DFT results

According to PBEsol+DMFT, tetragonal NbPd2Pt5 [No. 139] has a largest long-lived d-shell local moment in the paramagnetic state of 0.062 μB and a maximum short-time (τ = 0) d-shell moment of 1.692 μB.

According to r2SCAN+D3(BJ)-ATM, the tetragonal ordered Zr0.8Ti0.2Zn (110) surface [No. 123] (9.2 Å film) has a workfunction of 4.04 eV.

At the vdW-DF level, the (110) surface of CrMnAl2 [P4mm] (10.2 Å film) (remark: doubtful: it includes the strain energy of another functional's geometry) shows a specific surface energy of 1.70 J/m^2.

According to r2SCAN meta-GGA, Ti3Pd3SiGe2 [P-62m] has a density of 7.698 g cm⁻³, a mean nearest-neighbour distance of 2.551 Å, a unit-cell parameter a of 6.564 Å, a lattice parameter c of 3.678 Å, an average distance between Ge and its 9 nearest neighbours of 2.637 Å and an average distance between Si and its 9 nearest neighbours of 2.546 Å.

According to r2SCAN meta-GGA, a N_C center (site 4 of 8) in trigonal C8Si7Ti [No. 156] (12.5% N) (remark: doubtful) has a total spin moment ms of the cell of 0.116 μB and a maximum spin magnetic moment on a single atom of 0.116 μB.

According to r2SCAN meta-GGA, triclinic Ga5PbPdRu5 [No. 1] (far pair) has a density of states within about 0.4 eV of the Fermi energy of 0.464 states/eV per atom.

According to vdW-DF3-opt1, monoclinic Se6Ti2Zr [No. 12] has a density of states within about 0.2 eV of the Fermi energy of 0.222 states/eV per atom.

At the HSEsol level, the orthorhombic Ca2MgO3 (001) surface [No. 71] (4.9 Å film) (remark: doubtful: it includes the strain energy of another functional's geometry) shows a specific surface energy of 1.75 J/m^2.

According to GGA-PBEsol, a neutral Cu_Ca center in hexagonal AsCa2Cu2P [No. 187] (24-atom cell) has a density of states within about 0.4 eV of the Fermi energy of 0.135 states/eV per atom.

At the SevenNet-0 (machine-learned potential) level, rhombohedral Pd2SbSn4 [No. 166] shows a volume per atom of 24.6 Å³ per atom.

According to r2SCAN meta-GGA, tetragonal Au8Ge [No. 139] has a calculated energy gap of 0.00 eV.

According to r2SCAN meta-GGA, a neutral O_i center in rhombohedral OZr4 [No. 148] (30-atom cell) has a density of states within about 0.4 eV of the Fermi energy of 0.557 states/eV per atom.

At the HSE06 hybrid DFT level, a neutral Ta vacancy (site 3 of 3) in Ta3W3Mo [Cm] (28-atom cell, from the pure elements) (remark: doubtful: it includes the strain energy of another functional's geometry) shows a formation energy of 4.40 eV.

At the r2SCAN meta-GGA level, a Ga_Si center (4-fold site) in orthorhombic AuCu4La2Si3 [No. 21] (1 in 9) shows a substitutional energy of -0.15 eV.

At the WC level, the monoclinic AgBaBiSe3 (010) surface [No. 11] (6.4 Å film) (remark: doubtful: it includes the strain energy of another functional's geometry) shows a specific surface energy of 0.64 J/m^2.

At the PET-OMat-S (machine-learned potential) level, cubic AgMg2Ni [No. 225] shows a bulk modulus B of 75 GPa.

At the TASK level, a sheet of trigonal FeTaTe2 [No. 156] (1 layer) shows a net magnetic moment μ of 0.25 Bohr magnetons per atom.

According to optB88-vdW, the (11-20) surface of AuSnAs [P3m1] (5.9 Å film) has a workfunction of 4.72 eV.

At the GGA-PBEsol level, the monoclinic F2Fe (110) surface [No. 12] (12.0 Å film) (remark: not the ground state) shows a specific surface energy of 0.30 J/m^2.

According to MACE-MPA-0 (machine-learned potential), a neutral H interstitial in WPt6Ni [P4/mmm] (32-atom cell, from the pure elements) has a formation energy of 0.41 eV.

At the r2SCAN meta-GGA level, a Tl_Al center (next to 10 Al and 2 Si) in tetragonal Al8Si [No. 139] (1 in 64) shows a unit-cell parameter a of 8.471 Å, a lattice parameter c of 3.976 Å, a mean distance between the dopant and its 12 nearest neighbours of 2.942 Å and a change in cell volume per atom of 1.286 %.

According to r2SCAN meta-GGA, a sheet of HfMoSe8Sn2 has a density of states within about 0.4 eV of the Fermi energy of 0.453 states/eV per atom.

According to HSE06 hybrid DFT, the tetragonal Fe8Sn (001) surface [No. 139] (7.1 Å film) has a density of states within about 0.2 eV of the Fermi energy of 0.293 states/eV per atom, a near-EF spin polarization of -20.80 % and a maximum spin magnetic moment on a single atom of 3.215 μB.

According to r2SCAN meta-GGA, rock-salt PbTe has a unit-cell parameter a of 6.534 Å. Experiment gives PbTe (Fm-3m) a = 6.46 Å (rocksalt, 300 K, powder X-ray diffraction).

At the HSEsol level, tetragonal AlCa2Ga3Zn4 [No. 115] shows a density of states within about 0.4 eV of the Fermi energy of 0.281 states/eV per atom.

According to r2SCAN meta-GGA, a Ca_Sr center in tetragonal Ga4Pt3SnSr2 [No. 115] (1 in 8) has a density of states within about 0.4 eV of the Fermi energy of 0.435 states/eV per atom.

According to HSE06 hybrid DFT, a neutral V_Sc center in cubic In2OSc6 [No. 225] (36-atom cell) has a density of states within about 0.4 eV of the Fermi energy of 0.806 states/eV per atom.

At the r2SCAN+rVV10 level, a Fe_Pb center (3-fold site) in minium (O4Pb3) (1 in 12) shows a substitutional energy of 0.59 eV.

At the DFT-LDA level, triclinic Au19Cu14Pt2 [No. 1] (close pair) (remark: doubtful: it includes the strain energy of another functional's geometry) shows a binding energy Eb of the defect pair (negative for attraction) of 0.278 eV.

According to SCAN0, triclinic Mg4STe4Zn [No. 1] has a median optical transition energy of 6.865 eV.

According to GGA-PBEsol, orthorhombic Al3As4Ga3P2 [No. 25] has an E_f of -0.41 eV/atom.

According to optPBE-vdW, the (010) surface of La6AgIn5 [Cmmm] (8.2 Å film) has a density of states within about 0.2 eV of the Fermi energy of 1.254 states/eV per atom.